Simulation summary

According to HSE06, Br2 Cl1 In1 Sr1 [P21/m] has a cell parameter a of 7.803 Å, a b lattice parameter of 4.754 Å and a lattice constant c of 9.606 Å.
According to optB88-vdW, the C1 Ge6 Si1 (010) surface [Cm] (slab thickness = 9.4 Å) has a VBM depth below vacuum of 4.30 eV.
According to r2SCAN, As2 S1 Sc6 Se3 [C2] has a bulk modulus B of 90 GPa.
According to HSE06, Ca2RuRh3Si4 [P-4m2] has an electronic DOS in a window of about ±0.4 eV centered on the Fermi energy of 0.291 states/eV per atom.
At the r2SCAN level, substitutional magnesium on the hafnium site (4-fold site) in Hf3 Si2 [P4/mbm] (1 in every 24 substituted) shows a substitution energy E_sub of 1.18 eV.
At the PBEsol level, NaLuS2 [R-3m] shows a mean atomic volume of 21.1 Å3/atom. In experiments on NaLuS2 (R-3m), the volume is 21.69 Å³/atom (300 K, diffraction).
At the MACE-MPA-0 (machine-learned potential) level, Ga1 Ni1 Zn1 [P42/mmc] shows a bulk modulus B of 98 GPa.
At the HSE06 level, In substituting for Pb (6-fold site) in Pb3O4 [P42/mbc] (1 in 12) shows a calculated widest DOS gap near the Fermi level EF of 2.070 eV and a calculated energy gap between occupied and unoccupied states of 0.000 eV. As measured, undoped Pb3O4 (red lead, P42/mbc) has a band gap of 2.25 eV.
According to PBEsol, a (001) thin film of Ag1 Al1 Zr1 (≈11-Å-thick layer, indices in the ordered crystal's lattice basis) has a cell parameter a of 3.100 Å, a b lattice parameter of 16.02 Å, a ⟨dNN⟩ of 2.707 Å and a separation of the outermost nuclei along the surface normal of 8.979 Å.
According to HSE06, C3 N4 Ti2 W5 [P3m1] has an electronic DOS in a window of about ±0.4 eV centered on the Fermi energy of 0.272 states/eV per atom, a Voigt–Reuss–Hill shear modulus of 213.6 GPa, a Hill-averaged Young's modulus of 536.2 GPa, an elastic modulus C11 of 640.2 GPa, an elastic modulus C12 of 267.9 GPa and an elastic modulus C13 of 162.5 GPa.
At the HSEsol level, Co1 Ni2 Rh1 Ru2 [Cm] shows a total magnetic moment per atom of 1.03 μ_B/atom.
According to LDA, substitutional gold on the germanium site in Ge2 Hf3 [P4/mbm] (1 in every 12 substituted) has an electronic DOS in a window of about ±0.4 eV centered on the Fermi energy of 0.710 states/eV per atom.
At the BEEF-vdW level, the Ir2 Ni8 Zn1 (100) surface [C2/m] (slab thickness = 12.2 Å) (remark: doubtful) shows a work function φ of 5.01 eV.
At the PBEsol level, substitutional iron on the indium site in chalcopyrite CuInTe2 (1 in every 8 substituted) shows a substitution energy E_sub of 1.46 eV.
According to HSE12s, the (010) surface of IrNi5Zn6 [Cmmm] (12.2 Å film) (remark: doubtful: it includes the strain energy of another functional's geometry) has a surface energy σ of 1.61 J m⁻².
According to DSH, Zr substituting for Sc in Lu2ScAlO6 [C2/m] (1 in 4) has a calculated widest DOS gap near the Fermi level EF of 4.473 eV, a calculated energy gap between occupied and unoccupied states of 1.939 eV, a net spin magnetic moment per cell of 1 μ_B and a highest spin moment of any atom of 0.345 μ_B.
At the PBEsol level, a neutral Ba vacancy in BaCrNiAs2 [I-4m2] (25-atom cell) shows an average outward breathing displacement of the defect's nearest neighbours of 0.016 Å and a largest atomic shift in the host crystal of 0.182 Å.
At the r2SCAN level, substitutional nickel on the copper site (site 1 of 2) in famatinite Cu3SbS4 (1 in every 12 substituted) shows a cell parameter a of 5.376 Å, a lattice constant c of 10.68 Å, a mean dopant-site bond length (CN = 4) of 2.173 Å and a lattice volume change on a per-atom basis of -0.361 %.
According to PBEsol, Al3 Cu1 La3 Pd2 [P-62m] has an elastic modulus C33 of 154.3 GPa, an elastic modulus C44 of 52.28 GPa, a Poisson's ratio (Voigt–Reuss–Hill average) of 0.308, a longitudinal sound velocity vl (polycrystalline) of 4.434 km/s, a polycrystalline shear wave velocity of 2.337 km/s and a Debye characteristic temperature from elastic data of 281.9 K.
At the PBEsol level, substitutional chromium on the vanadium site in Cu1 V3 [Pm-3n] (1 in every 24 substituted) shows a cell parameter a of 4.642 Å, a mean dopant-site bond length (CN = 14) of 2.683 Å and a lattice volume change on a per-atom basis of -0.472 %.
According to OFR2, a neutral interstitial helium atom in Ag6 F8 Ni1 [R-3] (vs. pure elements, 30 atoms/cell) (remark: doubtful: it includes the strain energy of another functional's geometry) has an E_form of 0.49 eV.
According to LDA, the Co3 Fe1 Pd2 (11-20) surface [P3m1] (slab thickness = 5.2 Å) has an electronic DOS in a window of about ±0.2 eV centered on the Fermi energy of 1.045 states/eV per atom, an electron spin polarization in an energy window around EF of -75.85 % and a highest spin moment of any atom of 3.027 μ_B.
According to r2SCAN, Sn substituting for Ga (site 3 of 3) in Ca2Cu3ZnGa4 [P-4m2] (1 in 16) (remark: doubtful: the cells may differ in a second way, such as a distortion that only some of them made, so their differences needn't come from the stated change) has a substitution energy E_sub of -0.03 eV.
According to r2SCAN+D3(BJ)-ATM, the (11-20) surface of Li2BaSrSb2 [P-3m1] (7.2 Å film) has an electron affinity χ of 2.56 eV.